Simulation summary

## ScNbCo2Sb2 (R3m), (11-20) surface, 8.3 Å film
LDA results
E_vac − E_CBM: 4.31 eV

## TiNbB2 (Amm2), (010)-oriented surface, 6.5-Å-thick slab
LDA results
remark: doubtful: it includes the strain energy of another functional's geometry
surface energy per unit area: 4.06 J/m^2

## fcc iron, (001)-oriented surface, 14.0-Å-thick slab
PET-OMat-S (machine-learned potential) results
remark: not the ground state
surface energy per unit area: 2.56 J/m^2
lab value: Fe (γ, Fm-3m): mean surface energy 2.1 J/m² (polycrystal)

## PtPdSi2 (P21/m)
PBE results
DOS within ~0.2 eV of E_F: 0.252 states/eV per atom

## L12 Pd3Au (Pm-3m), (111) surface, 4.5 Å film
PBEsol results
surface energy per unit area: 1.54 J/m^2

## NiNbO4 (P2/c)
r²SCAN results
a: 4.524 Å
b: 5.433 Å
c: 5.028 Å
crystal density: 5.809 g/cm^3
mean nearest-neighbour (NN) spacing: 1.888 Å
conventional unit cell angle β: 94.19 deg

## aluminum arsenide, (10-10)-cut slab, thickness t ≈ 14 Å
HSE06@PBE results
ionisation energy: 5.72 eV

## Ge3Si3N8 (R3), antimony atom occupying a germanium lattice site, substituted fraction x = 1/6
PW91 results
remark: doubtful: it includes the strain energy of another functional's geometry
ΔE_sub: 3.43 eV

## diamond-cubic germanium (Fd-3m), (111)-oriented surface, 10.0 Å thick hydrogen-passivated film
PBE results
E_vac − E_CBM: 4.18 eV

## L12 Fe3Ga
PET-OMat-S (machine-learned potential) results
average volume per atom: 12.2 Å³/atom
lab value: volume 12.45 Å³/atom (diffraction)

## Ga6N5P (P3m1), neutral nitrogen-site vacancy (site 1 of 5), 36-atom supercell, elemental reference states
PET-OMat-S (machine-learned potential) results
defect formation enthalpy ΔH_f: 3.09 eV

## copper chromium disulfide (R3m), neutral copper on the chromium site, 28 atoms/cell
r²SCAN results
remark: doubtful
theoretical width of the largest electronic gap close to E_F: 0.581 eV
theoretical ε(lowest unoccupied) − ε(highest occupied): 0.000 eV
lab value: CuCrS2 (R3m): band gap 0.83 eV (nanostructure, UV-vis-NIR absorption)

## phenacite-type germanium nitride, (0001)-oriented surface, 4.7-Å-thick slab
HSE06@PBE results
E_vac − E_CBM: 5.60 eV

## NbWMoSi6 (Fmm2)
r²SCAN results
a: 4.569 Å
b: 7.927 Å
c: 13.70 Å

## AlBSb2 (R3m)
PBEsol results
formation energy: 0.34 eV/atom

## zincblende gallium antimonide
PET-OMat-S+D3(BJ) (machine-learned potential) results
average volume per atom: 28.8 Å³/atom

## 1T-hafnium disulfide, 2D sheet, layer count 3
LDA results
ionisation energy: 6.47 eV

## BaCaHf2O6 (I-42m)
PBE results
average volume per atom: 14.0 Å³/atom

## C40 niobium disilicide, (0001)-oriented surface, 6.6-Å-thick slab
RPBE results
work function Φ: 3.94 eV
lab value: NbSi2 (P6222): work function 4.34 eV

## In3Ga3As2P4 (Cm)
GFN1-xTB (tight binding) results
average volume per atom: 24.3 Å³/atom

## In2SeS (P63mc), 2D sheet, layer count 3
PBE+D3(BJ) results
cleavage energy: 0.30 J/m^2

## B1 magnesium oxide
PET-OMAD-S+D3(BJ) (machine-learned potential) results
average volume per atom: 9.1 Å³/atom
lab value: volume 9.35 Å³/atom (300 K, diffraction)

## 3R-LaCuO2
HSE06 results
theoretical smallest valence-to-conduction band gap at the same k-point: 4.176 eV

## GaAlNP (P3m1)
PBEsol results
remark: without LO-TO splitting
ω_max(Γ): 543 cm^-1

## GaAl2N3 (P3m1), neutral nitrogen-site vacancy (next to 1 Al and 3 Ga), 24-atom supercell, elemental reference states
PBE results
remark: doubtful: it includes the strain energy of another functional's geometry
defect formation enthalpy ΔH_f: 3.42 eV

## MoSSe (Pm), sheet, 2 layers
LDA results
remark: doubtful
ionisation energy: 5.46 eV

## WMn2Sn (Fm-3m)
PBE results
DOS within ~0.4 eV of E_F: 0.517 states/eV per atom

## rhodium silicide (P21/c), (001)-oriented surface, 10.2-Å-thick slab
PET-MAD-S 1.6 (machine-learned potential) results
surface energy per unit area: 1.60 J/m^2

## zincblende SnGe, phosphorus atom occupying a germanium lattice site, 6.25% P doping
PBEsol results
a: 6.115 Å
mean dopant–neighbour distance over the 4 closest atoms: 2.626 Å
per-atom volume change ΔV/V_0: 0.272 %

## jadeite (NaAlSi2O6) (C2/c)
PBEsol results
theoretical energy gap: 5.33 eV

## AgTlSe (Pnma)
PBEsol results
theoretical energy gap: 0.39 eV

## Ag3Ir (Pm-3m)
PBEsol results
theoretical energy gap: 0.00 eV